At the HSE06 level, BaTiSe3 [Cmc21] shows a computed VBM–CBM gap of 0.05 eV. As measured, BaTiSe3 (P31c) has a band gap of 0.2 eV (lowest absorption edge in polarised infrared transmission).

At the r2SCAN level, Al2GaRu2NiHf3 [No. 38] shows a ΔEf of -0.68 eV atom⁻¹.

According to r2SCAN, the La-Ir-Al compound La5Ir3Al2 [No. 199] has a magnetic polarization J of 0.037 T and a P(EF) of 7 %.

According to r2SCAN, titanium niobium nitride (Ti3NbN) [No. 12] has an average net Bader charge per Ti atom of 1.03 e, an average net Bader charge per Nb atom of -1.11 e and an average net Bader charge per N atom of -1.98 e.